formula	space group	case	method	remark	compression modulus [GPa]	lab value
NiRhLu2	P4/mmm, No. 123	-	PBEsol	-	120	-
Ga4PAs2Sb	Pmm2	-	GFN1-xTB (tight binding)	-	59	-
CaSr4Ba	P4/mmm, No. 123	-	PBEsol	-	12	-
ordered GaAlTe0.5Se2.5	P1, No. 1	-	PET-MAD-S 1.6+D3(BJ) (machine-learned potential)	-	34	-
Al4CdP4Te	R3m, No. 160	-	MACE-MPA-0 (machine-learned potential)	-	79	-
B19 PtV	-	-	r2SCAN	-	261	-
gamma-copper iodide	-	at p = 2 GPa	LDA	-	66	CuI (F-43m): bulk modulus = 36.6 GPa (powder, high-pressure neutron diffraction)
ordered Cd0.75Mg0.25S0.25Te0.75	R3m, No. 160	-	PET-OMAD-S (machine-learned potential)	-	42	-
Al6Ni2W3Nb	R3m, No. 160	-	PET-OMat-S (machine-learned potential)	-	171	-
Ga2Cu2CaLa	P-3m1, No. 164	-	PET-OMAD-S (machine-learned potential)	doubtful: it relaxed to a cell whose proportions differ from the given one's by over 8%	55	-
TiWGeSi3	C2	-	PET-OMat-S (machine-learned potential)	-	171	-
ZnZrGe2	P4/nmm, No. 129	-	SevenNet-l3i5 (machine-learned potential)	-	110	-
SnInRhRu	F-43m, No. 216	-	PBEsol	-	182	-
Pb2MgSnTe4	R3m	-	PET-MAD-S 1.6 (machine-learned potential)	-	40	-
ordered In0.4Ga0.6As0.4Sb0.6	R3m, No. 160	-	PBEsol	-	52	-
Cs4Ba3SrBi4	I-42m	-	PBE0+SOC	-	12	-
Mg6S2Te3Se	P1, No. 1	-	PBEsol	-	44	-
AuK5As2	R-3m, No. 166	-	MACE-MPA-0+D3(BJ) (machine-learned potential)	-	23	-
AgV3	Cmmm, No. 65	-	PET-OMAD-S (machine-learned potential)	-	160	-
SrSiO3 (strontium metasilicate)	P212121, No. 19	-	rigid-ion Morse (force field)	-	40	SrSiO3 (Pm-3m): bulk modulus = 211 GPa (diamond-anvil cell P-V data)
Ga2Cu3Ag	P3m1, No. 156	-	PBEsol	-	121	-
ordered Cd0.8Mg0.2Se0.2Te0.8	I-4m2, No. 119	-	PET-OMAD-S (machine-learned potential)	-	40	-
Pt2MoSe4Te2	P-3m1, No. 164	-	rVV10	-	55	-
Al2YCu3O6	C2/m, No. 12	-	PBEsol	-	156	-